{"formula": "Sc4SiTe3", "sg": "No. 166", "xc": "r²SCAN+rVV10", "density [g/cc]": 5.09, "energy relative to competing phases [meV atom⁻¹]": 55, "cohesive energy per atom [eV atom⁻¹]": 4.85, "DOS at E_F [per eV per atom]": 0.45}
{"formula": "cubic double perovskite WZnBa2O6", "xc": "HSE06 hybrid DFT", "K_HSE06 [GPa]": 139, "modulus of rigidity from HSE06 [GPa]": 61, "HSE06 Young's modulus [GPa]": 160}
{"formula": "Sc5Bi4Te", "sg": "I4/m", "xc": "r²SCAN+rVV10, for its lowest face", "surface energy [J m-2]": 0.62, "Φ [eV]": 3.87}
{"formula": "TlPd5As", "sg": "No. 123", "case": "(110)-oriented surface, slab: large", "xc": "RPBE", "E_ad of H using RPBE [eV]": -0.34, "E_ad of S using RPBE [eV]": -1.808, "hydrogen adsorption energy minus sulfur adsorption energy calculated with the RPBE functional [eV]": 1.47}
{"formula": "otavite (CdCO3)", "xc": "an optimally tuned hybrid (PBE-based, with a spin-orbit correction)", "computed band gap indirectness (E_dir − E_g) from the optimally tuned hybrid [eV]": 0.82}
{"formula": "AlMn6Si", "sg": "No. 123", "xc": "r2SCAN meta-GGA", "enthalpy of formation [eV atom⁻¹]": -0.23}
{"formula": "Sc3O3(AsO4)", "sg": "R3m", "xc": "HSE06 hybrid DFT", "cell volume per atom [Å^3/atom]": 13.6}
{"formula": "InY3N", "sg": "No. 221", "xc": "r²SCAN+rVV10", "density [g/cc]": 5.96, "energy relative to competing phases [meV atom⁻¹]": -99, "cohesive energy per atom [eV atom⁻¹]": 5.31, "DOS at E_F [per eV per atom]": 0.39}
{"formula": "Pd3Se2", "sg": "No. 155", "xc": "r2SCAN meta-GGA", "shear elastic modulus [GPa]": 33, "E-modulus [GPa]": 89}
{"formula": "Bi3SbS6", "sg": "No. 11", "xc": "r²SCAN+rVV10", "shear elastic modulus [GPa]": 17, "E-modulus [GPa]": 44}
{"formula": "Hg16Cd15TcO16Se16", "sg": "P1", "xc": "r2SCAN meta-GGA", "density [g/cc]": 7.88, "energy relative to competing phases [meV atom⁻¹]": 171, "cohesive energy per atom [eV atom⁻¹]": 2.41, "DOS at E_F [per eV per atom]": 0.04}
{"formula": "TiScSb", "sg": "No. 129", "xc": "r2SCAN meta-GGA", "cell volume per atom [Å^3/atom]": 21.0}
{"formula": "Y2AgAl3", "sg": "Cm", "xc": "r2SCAN meta-GGA", "cell volume per atom [Å^3/atom]": 21.3}
{"formula": "Sn12ZrSr3O16", "sg": "No. 1", "xc": "r2SCAN meta-GGA", "net spin moment [Bohr magnetons per atom]": 0.00}
{"formula": "Cr2LaKO8", "sg": "No. 14", "xc": "r²SCAN+U", "shear elastic modulus [GPa]": 22, "E-modulus [GPa]": 56}
{"formula": "Cd15Be8NbO24", "sg": "P1", "xc": "r2SCAN meta-GGA", "cell volume per atom [Å^3/atom]": 12.2}
{"formula": "HgZn2Te3", "sg": "Cc", "xc": "r²SCAN+rVV10", "density [g/cc]": 6.57, "energy relative to competing phases [meV atom⁻¹]": 4, "cohesive energy per atom [eV atom⁻¹]": 2.34}
{"formula": "CdCu2GeTe3Se", "sg": "No. 8", "case": "lithium at an interstitial site (Li_i)", "xc": "the study of a defect (r²SCAN+rVV10, against HSE06's band edges)", "energy of formation of the defect with the Fermi energy at the gap centre, in the growth limit that favours it [eV]": 0.84, "interstitial formation energy at mid-gap (elemental reference) [eV]": -1.08}
{"formula": "Hf3CN2", "sg": "No. 71", "case": "(010)-oriented surface", "xc": "r2SCAN meta-GGA", "remark": "on (010), next to C and Hf", "ΔE‡_diss(H2*, r²SCAN) [eV]": 0.53, "r2SCAN activation energy for H2 dissociation from the gas phase [eV]": 0.4, "r2SCAN energy of H2 fragments coadsorbed on neighboring sites [eV]": 0.06, "TS energy for H2 bond scission calculated with the r2SCAN meta-GGA [eV]": 0.40}
{"formula": "Ga3PdSr", "sg": "No. 63", "case": "face: (0 1 0)", "xc": "r²SCAN+rVV10, with faces that a learned potential relaxed and DFT didn't", "E_f (5 nm NP, from slabs relaxed by MLIP, not DFT) [eV atom⁻¹]": -0.491}
{"formula": "guanajuatite (Bi2Se3)", "experiment": "Bi2Se3 (R-3m): band gap 0.3 eV (298 K); Bi2Se3 (rhombohedral tetradymite, R-3m): band gap 0.22 eV (10 K, luminescence)", "xc": "HSE06 hybrid DFT", "computed minimum direct band gap [eV]": 1.53, "bandgap calculated with spin–orbit coupling (SOC) [eV]": 0.99}
{"formula": "Ca2Sr2P2O", "sg": "No. 139", "case": "(001)-oriented surface", "xc": "r²SCAN+rVV10", "E_vac − E_VBM [eV]": 2.95}
{"formula": "VHfSi", "sg": "No. 129", "case": "(001)-oriented surface", "xc": "r2SCAN meta-GGA", "DFT-r2SCAN adsorption energy of atomic hydrogen [eV]": -0.88, "*OH adsorption energy ΔE from r2SCAN [eV]": -2.198, "r2SCAN adsorption energy of H relative to that of OH [eV]": 1.32}
{"formula": "Ta6C3N", "sg": "No. 146", "case": "neutral missing nitrogen atom (v_N), N-rich", "xc": "r2SCAN meta-GGA", "defect formation energy [eV]": 2.53}
{"formula": "GaNdBaO4", "sg": "No. 19", "xc": "HSE06 hybrid DFT", "remark": "4f levels left out", "computed bandgap [eV]": 5.52}
{"formula": "CdPt2U2", "sg": "No. 127", "xc": "r2SCAN meta-GGA", "net spin moment [Bohr magnetons per atom]": 0.00}
{"formula": "Lu6YIn5O18", "sg": "Cm", "xc": "r²SCANh", "net spin moment [Bohr magnetons per atom]": 0.00}
{"formula": "Pd5Fe4", "sg": "No. 139", "case": "(301)-oriented surface", "xc": "r2SCAN meta-GGA", "E_surf [J m-2]": 1.62}
{"formula": "CuRbTe3", "sg": "No. 2", "xc": "r²SCAN+rVV10", "cell volume per atom [Å^3/atom]": 32.5}
{"formula": "MoP2O7", "sg": "C2", "xc": "r²SCAN+U", "enthalpy of formation [eV atom⁻¹]": -2.33}
{"formula": "AuIr7N16", "sg": "P1", "xc": "r2SCAN meta-GGA", "density [g/cc]": 13.07, "energy relative to competing phases [meV atom⁻¹]": 453, "cohesive energy per atom [eV atom⁻¹]": 4.97, "DOS at E_F [per eV per atom]": 0.24}
{"formula": "AuAsTe", "sg": "No. 12", "case": "(100)-oriented surface", "xc": "r²SCAN+rVV10", "E_surf [J m-2]": 0.35}